| compound | space group | experiment | method | remark | result |
|---|---|---|---|---|---|
| Mg2 S1 Se1 | P3m1 | - | r²SCAN | - | ε$_∞$ 4.01; ionic permittivity 2.58; index of refraction 2.00; optical anisotropy Δn 0.021; sub-bandgap reflectance 0.111; electronic contribution to the polarizability 11.7 Å³ per formula unit |
| Ba2 Mg1 P2 | Ibam | - | HSE | - | ε$_∞$ 7.27; index of refraction 2.70; optical anisotropy Δn 0.171; sub-bandgap reflectance 0.211; electronic contribution to the polarizability 24.0 Å³ per formula unit |
| Ba2 Lu2 O5 | P4/mmm | - | r²SCAN | has imaginary modes | ε$_∞$ 4.02; index of refraction 2.00; optical anisotropy Δn 0.034; sub-bandgap reflectance 0.112; electronic contribution to the polarizability 18.5 Å³ per formula unit; highest polar longitudinal optical phonon frequency 767 cm-1 |
| As2 Ca1 Ga2 | P6$_3$/mmc | - | r²SCAN | - | ε$_∞$ 11.9; ionic permittivity 6.04; index of refraction 3.45; optical anisotropy Δn 0.130; sub-bandgap reflectance 0.303; electronic contribution to the polarizability 21.4 Å³ per formula unit |
| Au2 Mg1 O4 Pt1 | P2/m | - | r²SCAN | - | ε$_∞$ 10.6; ionic permittivity 2.32; index of refraction 3.26; optical anisotropy Δn 0.553; sub-bandgap reflectance 0.281; electronic contribution to the polarizability 18.6 Å³ per formula unit |
| Ca1 F1 S2 Sc1 | P4/nmm | - | r²SCAN | - | ε$_∞$ 5.29; ionic permittivity 12.3; index of refraction 2.30; optical anisotropy Δn 0.136; sub-bandgap reflectance 0.155; electronic contribution to the polarizability 13.0 Å³ per formula unit |
| O7 Ti2 Y2 | Cmc2$_1$ | O7 Ti2 Y2 (Fd-3m): refractive index 2.34 (quoted bulk value) | HSE | - | ε$_∞$ 4.46; index of refraction 2.11; optical anisotropy Δn 0.022; sub-bandgap reflectance 0.128; electronic contribution to the polarizability 16.6 Å³ per formula unit |
| KSnAs | P63mc | - | r2SCAN and r2SCAN+rVV10 | - | ε$_∞$ 8.75; ionic permittivity 2.38; index of refraction 2.96; optical anisotropy Δn 0.673; sub-bandgap reflectance 0.245; electronic contribution to the polarizability 16.0 Å³ per formula unit |